LDA run on Ag1 Li2 Sn1 [Fm3̄m] finished: formation energy = -0.4 eV/atom
PBE run on Ba1 O6 Sr1 Zr2 [Pmm2] finished: formation energy = -3.3 eV/atom
RPBE run on Bi2 Ni3 Sn2 [Cm] (remark: doubtful: it includes the strain energy of another functional's geometry) finished: formation energy = 0.0 eV/atom
PBEsol run on Pb3C5 [Cm] (remark: doubtful: it includes the strain energy of another functional's geometry) finished: formation energy = 1.4 eV/atom
r2SCAN+rVV10 run on BiInSb2Te6 [R3m] (remark: doubtful: it includes the strain energy of another functional's geometry) finished: formation energy = -0.2 eV/atom
PBEsol run on InGaO3 [Pm-3m] finished: formation energy = -1.1 eV/atom
PBE+D3(BJ) run on Mg1 O1 [Fm3̄m] finished: formation energy = -2.9 eV/atom; vs observed: formation enthalpy = -601.7 kJ/mol (298 K, Kubaschewski thermochemical tables)
LAK run on As1 Sb1 Sn2 Te5 [P3m1] (remark: doubtful: it includes the strain energy of another functional's geometry) finished: formation energy = 0.0 eV/atom